Simulation summary

WSeBr4 in Cc, monoclinic; r²SCAN with spin-orbit coupling; r2SCAN+SOC band gap 1.41 eV
Bi2GeTe4 in R3m; r²SCAN with spin-orbit coupling; r2SCAN+SOC band gap 0.15 eV [lab value: Bi2GeTe4 (alloy, R-3m): band gap 0.18 eV (10 K, photon-energy-dependent ARPES)]
Ag4SeS in Amm2; r²SCAN with spin-orbit coupling; r2SCAN+SOC band gap 1.08 eV
BiTaO4 in C2/c; r²SCAN with spin-orbit coupling; r2SCAN+SOC band gap 2.99 eV [lab value: BiTaO4 (P-1): band gap 2.77 eV (powder, UV-visible diffuse reflectance)]
NiGeS in R3; r²SCAN with spin-orbit coupling; r2SCAN+SOC band gap 0.20 eV
LiIn2PS2 in P-4m2; r²SCAN with spin-orbit coupling; r2SCAN+SOC band gap 1.57 eV
wurtzite-derived Mg2SbN3; r²SCAN with spin-orbit coupling; r2SCAN+SOC band gap 1.25 eV
AcMgGeH in P-6m2, hexagonal; r²SCAN with spin-orbit coupling; r2SCAN+SOC band gap 0.90 eV